First-principles data

Compound	Space group	Case	Method	Remark	Result	experimental value
AlB2-type yttrium diboride	P6/mmm	+2.4% biaxial strain in the (0001) plane	PET-OMat-S (machine-learned potential)	-	lowest zone-center optical phonon frequency (negative if imaginary) 343.5 cm-1	-
wurtzite boron monoarsenide	P6_3mc	+1% biaxial strain in the (0001) plane	PBE	-	lowest zone-center optical phonon frequency (negative if imaginary) 132.2 cm-1; mean high-frequency relative permittivity 9.747; isotropically averaged refractive index n(λ → ∞) 3.122	unstrained BAs (F-43m): refractive index 3.04 (at 908 nm, Fabry-Perot interference)
HgCd2S3	I-4m2	+1% biaxial strain in the (001) plane	r²SCAN	-	lowest zone-center optical phonon frequency (negative if imaginary) 30.79 cm-1	-
wurtzite cadmium(II) selenide	-	+1.6% biaxial strain in the (0001) plane, other dimensions held	PET-MAD-S 1.6 (machine-learned potential)	-	lowest zone-center optical phonon frequency (negative if imaginary) 35.15 cm-1	-
Al4As3Sb	R3m	+2% biaxial strain in the (0001) plane, other dimensions held	PET-OMAD-S (machine-learned potential)	-	lowest zone-center optical phonon frequency (negative if imaginary) 49.17 cm-1	-
GeSi2N4	R3m	-	PBEsol	-	lowest zone-center optical phonon frequency (negative if imaginary) 218.2 cm-1; mean high-frequency relative permittivity 5.791	-
Sn3SeTe2	P-3m1	-1.5% biaxial strain in the (0001) plane	PBE	-	lowest zone-center optical phonon frequency (negative if imaginary) -52.95 cm-1	-
CuCrOS	Pm	-	PBEsol	-	lowest zone-center optical phonon frequency (negative if imaginary) 53.90 cm-1	-
TiTaN2	P4/mmm	+0.8% biaxial strain in the (001) plane	LDA	-	lowest zone-center optical phonon frequency (negative if imaginary) 158.1 cm-1	-
Sn2SSe	-	2D slab, +2.4% uniaxial strain along a shortest lattice vector	PET-OMAD-S (machine-learned potential)	-	lowest zone-center optical phonon frequency (negative if imaginary) -74.49 cm-1	-
dyscrasite (Ag3Sb)	Pmm2	-	LDA	-	lowest zone-center optical phonon frequency (negative if imaginary) 70.43 cm-1	-
Sc2Ge2Te5	P-3m1	-3% biaxial strain in the (0001) plane, other dimensions held	rVV10	-	lowest zone-center optical phonon frequency (negative if imaginary) 38.97 cm-1	-
lithium gallium sulfide	R3m	-	SevenNet-0 (machine-learned potential)	-	lowest zone-center optical phonon frequency (negative if imaginary) 70.97 cm-1	-
PtHfS2Se2	Pm	+6.75% shear strain between [010] and [100]	PET-OMAD-S+D3(BJ) (machine-learned potential)	-	lowest zone-center optical phonon frequency (negative if imaginary) 75.21 cm-1	-
HgAgNaTe2	P-4m2	-	PBEsol	-	lowest zone-center optical phonon frequency (negative if imaginary) 32.07 cm-1	-
carbon	Fd-3m	+1% biaxial strain in the (001) plane	AIREBO (force field)	-	lowest zone-center optical phonon frequency (negative if imaginary) 1575 cm-1	-
lithium indate	I4_1/amd	-	PBEsol	-	lowest zone-center optical phonon frequency (negative if imaginary) 127.5 cm-1	-
WSSe	-	2D slab, +3% uniaxial strain in its plane, at right angles to a shortest lattice vector	PBEsol	-	lowest zone-center optical phonon frequency (negative if imaginary) 107.6 cm-1	-
Zr2SrBaO6	Fm-3m	-	MACE-MPA-0+D3(BJ) (machine-learned potential)	-	lowest zone-center optical phonon frequency (negative if imaginary) -147.6 cm-1	-
AgNi	P-6m2	-	PBE	-	lowest zone-center optical phonon frequency (negative if imaginary) 90.97 cm-1	-
BiTi3	P6_3/mmc	-	SevenNet-l3i5 (machine-learned potential)	-	lowest zone-center optical phonon frequency (negative if imaginary) 64.95 cm-1	-
CdZnSeTe	P3m1	-4.5% uniaxial strain along [1-100]	Stillinger-Weber (force field)	-	lowest zone-center optical phonon frequency (negative if imaginary) 67.68 cm-1	-
SbAlP2	R3m	-	PET-OMAD-S (machine-learned potential)	-	lowest zone-center optical phonon frequency (negative if imaginary) 63.24 cm-1	-
hafnium monosilicide	Cmmm	-	WC	-	lowest zone-center optical phonon frequency (negative if imaginary) 82.38 cm-1	-
YPdCd	F-43m	-	PBE	-	lowest zone-center optical phonon frequency (negative if imaginary) 111.8 cm-1	-
2H-copper scandium oxide	P6_3/mmc	-	MACE-MPA-0 (machine-learned potential)	-	lowest zone-center optical phonon frequency (negative if imaginary) 40.40 cm-1	-
L21 SnFe2Ti	-	-0.5% biaxial strain in the (001) plane	PBEsol	-	lowest zone-center optical phonon frequency (negative if imaginary) 233.5 cm-1	-
TiMoSi2	P21/m	-	MACE-MPA-0 (machine-learned potential)	doubtful: it relaxed to a cell whose proportions differ from the given one's by over 8%	lowest zone-center optical phonon frequency (negative if imaginary) 119.1 cm-1	-
AlInO3	R3c	+2.25% biaxial strain in the (0001) plane	SevenNet-0 (machine-learned potential)	-	lowest zone-center optical phonon frequency (negative if imaginary) 131.4 cm-1	-
matlockite-type yttrium oxide chloride	-	-1.5% biaxial strain in the (001) plane	PBEsol	-	lowest zone-center optical phonon frequency (negative if imaginary) 110.4 cm-1; mean high-frequency relative permittivity 4.420; isotropically averaged refractive index n(λ → ∞) 2.102; linear birefringence (e-ray index minus o-ray index) -0.062	-
Al2AgTa	I4/mmm	-	PET-OMat-S (machine-learned potential)	-	lowest zone-center optical phonon frequency (negative if imaginary) 51.85 cm-1	-
1T-tin(IV) selenide	-	-	vdW-DF	-	lowest zone-center optical phonon frequency (negative if imaginary) 114.0 cm-1	-